compound & space group & system & method & result & experiment \\
\hline
hexagonal Bi3 Cu1 La5 & P6$_3$/mcm & - & r2SCAN+rVV10 & density 8.22 g/cm³; cohesive energy 4.56 eV/atom; states at Fermi level 0.79 per eV per atom & - \\
monoclinic Hf3 Ni1 Si3 & C2/m & (20$\bar{1}$)-oriented surface, no spin & r2SCAN & surface energy 2.19 J/m2 & - \\
orthorhombic Ag1 B1 Hg2 S4 & Pmn2$_1$ & Na dopant on a Hg site & r2SCAN, against HSE06's band edges & defect's donor level, below the conduction-band bottom 1.20 eV; defect's deepest level, from the nearer band edge 0.44 eV; dopant acceptor level above the valence-band top 0.44 eV & - \\
α-Li$_3$AlH$_6$ & - & - & HSE06 & energy of formation -0.32 eV/atom & formation enthalpy -298.5 kJ/mol (least negative of the experimental literature values in a review) \\